DFT results

Crystal & Symmetry & Case & Theory & Remark & Result & lab value \\
\hline
rock-salt cadmium sulfide & - & -0.5% biaxial strain in the (110) plane & r2SCAN meta-GGA & - & mean atomic volume 20.2 A^3/atom & unstrained CdS (F-43m): volume 24.81 Å³/atom (diffraction) \\
Pb$_3$Ca$_2$O$_8$ & C2/m, no. 12 & - & DFT (PBEsol) & - & Debye characteristic temperature from elastic data 306.8 K & - \\
Hg$_2$Ge$_2$P$_3$As & C2, no. 5 & - & DFT (PBEsol) & - & lattice constant a 12.41 Å; lattice parameter b 5.734 Å; length of lattice vector c 5.766 Å; ρ 6.499 g/cm³; average nearest-neighbour interatomic distance 2.400 Å; conventional unit cell angle β 117.2 deg & - \\
ZnBeSi$_2$As$_4$ & I-42m, no. 121 & - & HSE06 hybrid DFT & - & computed energy gap 1.15 eV & - \\
Al$_2$GaInSb$_4$ & I-4, no. 82 & - & HSE06 hybrid DFT & - & bulk modulus B$_0$ 52 GPa & - \\
TlKRb$_2$I$_4$ & P2/m, no. 10 & +2.4% uniaxial strain along [100] & PET-MAD-S 1.6 (machine-learned potential) & - & mean atomic volume 47.6 A^3/atom & - \\
Mg2SiO4 & Cmc21 & at 5 GPa & HSE06 hybrid DFT & - & mean atomic volume 8.4 A^3/atom & Mg2SiO4 (Pnma) at ambient pressure: volume 10.37 Å³/atom (295 K, diffraction) \\
GaY$_2$Si & Pm, no. 6 & - & HSE12s & - & computed energy gap 0.00 eV & - \\
cadmium cyanamide & R-3m, no. 166 & - & DFT-LDA & - & computed energy gap 2.21 eV & - \\
Rh$_9$Ta$_2$Zr & P-3m1, no. 164 & - & r2SCAN meta-GGA & - & lowest q = 0 optical phonon frequency ν$_{opt}$ (minus sign if imaginary) 97.60 cm-1 & - \\
Ta$_4$Ti & R-3m, no. 166 & -3.6% biaxial strain in the (0001) plane & DFT-LDA & - & mean atomic volume 16.5 A^3/atom & - \\
Li$_4$RbCsCl$_6$ & C2/m, no. 12 & - & TPSS & doubtful: it includes the strain energy of another functional's geometry & E$_{form}$ -1.91 eV/atom & - \\